Q: What does r2SCAN+rVV10 give for wolframite-type InNbO4?
A: The volume is 12.0 Å^3/atom.
As measured, InNbO4 (P2/c) has a volume of 11.96 Å³/atom (diffraction).